At the r2SCAN level, a (1 1 0)-oriented surface of tetragonal Pd3AuZn4 intermetallic (P4/mmm) (slab thickness = 10.2 Å) (remark: doubtful) shows a D(E) averaged from about 0.2 eV below to about 0.2 eV above EF of 0.306 states/eV per atom.
According to HSE06, a (11-20)-oriented surface of rhombohedral CoNiCu2 intermetallic (R3m) (slab thickness = 3.7 Å) (remark: doubtful: it includes the strain energy of another functional's geometry) has a surface energy σ of 1.55 J/m^2.
At the r²SCAN+D4 level, Cu at the Zn position (Cu_Zn) in monoclinic rubidium sodium zinc sulfide RbNaZnS2 (C2/c) (1 of 6 replaced) shows a calculated width of the largest electronic gap close to EF of 2.051 eV and a calculated electronic gap between occupied and empty levels of 0.469 eV.
According to HSE06, the neutral Sb vacancy (V_Sb) (site 2 of 2) in orthorhombic cesium rubidium lithium antimonide CsRbLi4Sb2 (Pmm2) (32 atoms/cell) (remark: doubtful) has a total spin moment ms of the cell of 1 μB.
According to HSE06, Li at the Te position (Li_Te) in alpha-TeO2 (P41212) (x_Li = 25%) has a calculated width of the largest electronic gap close to EF of 1.528 eV and a calculated electronic gap between occupied and empty levels of 0.000 eV. Experimentally, undoped TeO2 (α, P41212) has an optical gap of 3.75 eV.
At the r²SCAN+SOC level, rhombohedral yttrium carbide Y3C2 (R-3m) shows a D(E) averaged from about 0.2 eV below to about 0.2 eV above EF of 0.260 states/eV per atom.
According to MACE-MPA-0+D3(BJ) (machine-learned potential), AuInTe2 (I-42m) (remark: without LO-TO splitting) has a highest phonon wavenumber at q = 0 (without LO–TO splitting) of 195 cm-1.
According to r2SCAN, a neutral S antisite on the Ag site (S_Ag) in monoclinic scandium silver tin sulfide Sc2Ag2SnS6 (C2/m) (33 atoms/cell) has an average displacement of first-nearest-neighbor atoms away from the defect site of 0.065 Å and a largest displacement of a host atom of 0.530 Å.
According to AM05, Zn at the Ge position (Zn_Ge) in trigonal tantalum germanide TaGe2 (P3212) (1 of 18 replaced) (remark: doubtful: the average over energy may be far from the value at the Fermi level itself, and can even change the other way) has a D(E) averaged from about 0.4 eV below to about 0.4 eV above EF of 0.305 states/eV per atom.
At the LDA level, Sb at the Mg position (Sb_Mg) in cubic Mg2Ge (1 of 32 replaced) shows a calculated width of the largest electronic gap close to EF of 0.301 eV and a calculated electronic gap between occupied and empty levels of 0.000 eV. In the lab, undoped Mg2Ge (Fm-3m) shows a band gap of 0.54 eV (polycrystal).
At the PBEsol level, a neutral H interstitial in NiAgCu2 (I4/mmm) (32-atom cell) shows a D(E) averaged from about 0.4 eV below to about 0.4 eV above EF of 0.568 states/eV per atom.
At the PET-OMAD-S (machine-learned potential) level, ScTa5Nb3 (Imm2) shows a polycrystalline shear wave velocity of 1.263 km s⁻¹ and a Debye temperature from elastic constants of 163.0 K.
At the r2SCAN level, a substitutional Hf atom (Hf_Co) in fcc Co (x_Hf = 6.25%) shows a D(E) averaged from about 0.4 eV below to about 0.4 eV above EF of 0.730 states/eV per atom, a spin polarization ratio near the Fermi energy of -64.14 %, a total spin moment ms of the cell of 25.86 μB and a max. atomic spin moment ms of 2.026 μB.
According to HSE06+D3(BJ), a neutral S vacancy (site 2 of 5) in Hf4S5Se2Te (Cm) (24-atom cell) has a D(E) averaged from about 0.4 eV below to about 0.4 eV above EF of 0.204 states/eV per atom.
According to HSE06, tetragonal C1 N3 Zr4 (P4/mmm) has a D(E) averaged from about 0.4 eV below to about 0.4 eV above EF of 0.247 states/eV per atom.
At the PET-OMat-S (machine-learned potential) level, MgCu2Zn4 (I4/mmm) (remark: without LO-TO splitting) shows a highest phonon wavenumber at q = 0 (without LO–TO splitting) of 255 cm-1.